Computed values

## LaCu2GeSi in I4mm
PET-OMat-S (machine-learned potential) results
bulk modulus: 99 GPa

## InAl2NAs2 in P3m1
vdW-DF3-opt2 results
bulk modulus: 78 GPa

## Mo2SiGe in Pmmm
PET-OMAD-S (machine-learned potential) results
bulk modulus: 198 GPa

## CaRu2GeP in I4mm
DFT-PBEsol results
bulk modulus: 129 GPa

## MnNi5 in P4/mmm
MACE-MPA-0 (machine-learned potential) results
remark: not the ground state
bulk modulus: 169 GPa

## NbW3CN3 in Amm2
DFT-PBEsol results
bulk modulus: 389 GPa

## BaAuGa3 in I4mm
DFT-PBEsol results
bulk modulus: 65 GPa

## MoNiAl2 in P4/mmm
HISS results
bulk modulus: 187 GPa

## Cd3MnSe4 in R3m
HSE12s results
remark: not the ground state
bulk modulus: 51 GPa

## CdHgZn2Se4 in R3m
DFT-PBEsol results
bulk modulus: 56 GPa

## Ga3Al3N2As4 in P3m1
DFT-PBEsol results
bulk modulus: 83 GPa

## Ge7S5Se2 in R-3m
DFT-PBEsol results
bulk modulus: 70 GPa

## TiTe2 in Fd-3m
DFT (r2SCAN) results
bulk modulus: 35 GPa
expt.: TiTe2 (1T, CdI2-type trigonal, P-3m1): bulk modulus = 28.6 GPa (powder, high-pressure synchrotron XRD)

## YNi3Au2 in P6/mmm
SevenNet-l3i5 (machine-learned potential) results
bulk modulus: 130 GPa

## Cs2BaH4 in I4/mmm
PET-MAD-S 1.6+D3(BJ) (machine-learned potential) results
bulk modulus: 13 GPa

## Ca3BPO3 in P63/mmc
DFT-PBEsol results
bulk modulus: 70 GPa

## TiRhAl2 in P4/mmm
PET-OMAD-S (machine-learned potential) results
bulk modulus: 137 GPa

## Pd2In in R3m
hybrid DFT (HSE06) results
bulk modulus: 112 GPa

## BaMnP in P4/nmm
DFT-PBEsol results
bulk modulus: 36 GPa

## KBaSb in P63/mmc
DFT-PBEsol results
bulk modulus: 24 GPa

## GaAl4N5 in I4/m
SevenNet-l3i5 (machine-learned potential) results
bulk modulus: 256 GPa

## ferroelectric LiTaO3
PET-OMAD-S (machine-learned potential) results
bulk modulus: 128 GPa
expt.: bulk modulus = 126.36 GPa (trigonal, 298 K, Hill average of measured adiabatic single-crystal elastic constants)

## YScInGaN4 in Pm
DFT-PBEsol results
bulk modulus: 136 GPa

## LiZnP in P4/nmm
DFT-PBEsol results
bulk modulus: 55 GPa

## Pd5Ag4 in I4/mmm
EAM (force field) results
bulk modulus: 146 GPa

## Pt8Pd in I4/mmm
EAM (force field) results
bulk modulus: 284 GPa

## LaZnAl2Si in I4mm
MACE-MPA-0 (machine-learned potential) results
bulk modulus: 85 GPa

## Cu5AgSi in P4/mmm
PET-OMat-S (machine-learned potential) results
bulk modulus: 123 GPa

## YGaF6 in Fm-3m
SevenNet-0 (machine-learned potential) results
bulk modulus: 93 GPa

## CrPt2Pd in P4/mmm
DFT-PBEsol results
bulk modulus: 241 GPa

## Ca2Cu in I4/mmm
DFT-PBEsol results
bulk modulus: 29 GPa

## Ba3PCl3 in Pm-3m
DFT (r2SCAN) results
bulk modulus: 31 GPa